First-principles data

## NaMoO₂(AsO₄) (Pca2₁, #29)
r2SCAN meta-GGA results
density: 3.85 g/cm³
energy above competing phases: -13 meV/atom
cohesive energy: 4.80 eV/atom

## CaRuSi (P4/nmm, #129)
r2SCAN meta-GGA results
density: 4.68 g/cm³
energy above competing phases: -66 meV/atom
cohesive energy: 5.07 eV/atom
states at Fermi level: 0.32 per eV per atom

## PdCd2 (Pnma), wavelength: 747, thickness: 10
r2SCAN meta-GGA results
yellowness b*: 20
chroma C*: 20
share of sunlight that a flat surface absorbs: 24 %
transmittance of daylight through a film 10 nm thick: 41 %
width of the hyperbolic range of photon energy: 0.00 eV
contrast of the reflectance between polarisations at 747 nm: 10 points

## trifluorosilanol (C222₁, #20), gap: G0W0
the Bethe-Salpeter equation (on r2SCAN's bands) results
binding energy of the lowest singlet exciton by the Bethe-Salpeter equation: 1.320 eV
height of the first bright exciton above the lowest singlet: 0.000 meV
separation of the lowest singlet from the first that isn't dark: 0.000 meV
total oscillator strength of the first bright exciton: 0.23 per nm³
best-polarised oscillator strength of the first bright exciton: 0.7 per nm³
height of the lowest singlet exciton above the lowest triplet: 316.5 meV

## LaNi₄Ga (P-6m2, #187)
r2SCAN meta-GGA results
volume: 14.7 Å³/atom

## Rb2CuHCl6 (I4/mmm)
r2SCAN+rVV10 results
energy of formation: -1.35 eV/atom

## Li₂TiS₃ (C2/m, #12)
r2SCAN+rVV10 results
energy of formation: -1.57 eV/atom

## NdAuAs₂ (Pnma, #62)
r2SCAN+rVV10 results
remark: 4f moments left out
net moment: 0.00 μB/atom

## Cs₃V₅O₁₄ (P31m, #157)
DFT (PBEsol) results
density: 3.60 g/cm³

## RbPd4Si4 (I4/m)
r2SCAN meta-GGA results
volume: 18.2 Å³/atom

## Na2LiAlF6 (R3)
r2SCAN+rVV10 results
volume: 11.0 Å³/atom
measured: Na2LiAlF6 (P21/c): volume 10.63 Å³/atom (293 K, diffraction)

## Sr(SCN)2 (C2/c)
HSE06 hybrid DFT results
computed least direct gap: 5.08 eV

## NbP₃ (Pnma, #62)
r2SCAN meta-GGA results
computed band gap: 0.00 eV

## CaPt₃As (P4/nmm, #129)
r2SCAN meta-GGA results
energy of formation: -0.80 eV/atom

## Ca₂Pd₃Ge (R-3m, #166)
r2SCAN meta-GGA results
volume: 18.7 Å³/atom

## ilmenite-type NiMnO₃
r2SCAN+U results
computed band gap: 2.23 eV
measured: NiMnO3 (rhombohedral, R-3): band gap 2.2 eV (nanostructure, UV-visible absorption)